Simulation summary

Within rVV10, Mg$_3$Ir$_2$ZnSi$_2$ in P3m1, no. 156 is found to have a mean atomic volume of 16.6 Å^3/atom.
Within DD-r2SCANH, WMo$_2$STe$_4$Se in Cm, no. 8 is found to have a calculated band gap of 1.30 eV.
HfRuIBr$_5$ in Cm, no. 8 was studied in r2SCAN+D3(BJ), where its largest normal-mode wavenumber at the simulation cell's Brillouin-zone center equals 248.1 cm^-1.
Within MACE-MPA-0 (machine-learned potential), RbAg3Te2 in P-3m1 (remark: doubtful: it relaxed to a cell whose proportions differ from the given one's by over 8%) is found to have a second-order elastic constant C$_{44}$ of 8.83 GPa, a Poisson's ratio ν$_H$ in the Hill approximation of 0.272, a polycrystalline longitudinal elastic wave velocity v$_l$ of 2.034 km s⁻¹, a polycrystalline shear wave velocity of 1.139 km s⁻¹ and a Debye characteristic temperature from elastic data of 112.0 K.
GaN in P4$_2$/mnm, no. 136 was studied in GFN1-xTB (tight binding), where its mean atomic volume equals 13.6 Å^3/atom. Experiment gives GaN (P63mc) a volume of 11.52 Å³/atom (diffraction).
HfTi$_3$Mo$_2$Pt$_2$ in I4mm, no. 107 (+2.4% biaxial strain in the (110) plane) was studied in HSE06, where its near-Fermi-level density of states (DOS, window half-width ≈ 0.2 eV) equals 0.460 states/eV per atom, its strain energy per atom equals 13.31 meV per atom and its average of the two in-plane principal stresses (tension taken as positive) equals 6.485 GPa.
Within r²SCAN, Co in R-3m, no. 166 is found to have a ρ of 9.163 g/cc, a mean nearest-neighbour distance of 2.471 Å, an a-axis length of 2.472 Å, a c-axis lattice parameter of 18.16 Å and an average Co-site bond length (12 nearest neighbors) of 2.472 Å. In experiments on Co (hcp, P63/mmc), the density is 8.8 g/cm³ (298 K).
Within SOGGA11, FeSi-type RuSi in P2$_1$3, no. 198 (+1% uniaxial strain along [110], other dimensions held) is found to have a minimum optical phonon frequency ω$_{min}$ at the Γ point (imaginary modes negative) of 166.6 cm^-1.
Within SevenNet-0+D3(BJ) (machine-learned potential), Be3HgS3Se in P3m1 is found to have a B$_0$ of 67 GPa.
InAl$_2$BAs$_4$ in Amm2, no. 38 was studied in r²SCAN (remark: without LO-TO splitting), where its highest phonon wavenumber at q = 0 (without LO–TO splitting) equals 524 cm^-1.
Within r²SCAN, RbNiAsF$_6$ in P3, no. 143 (on the lattice of RbNiSbF6) is found to have a highest spin magnetic moment among all atomic sites of 1.724 Bohr magnetons.
Ti3CoIr2Al6 in Cmmm was studied in HSE06, where its calculated band gap equals 0.00 eV.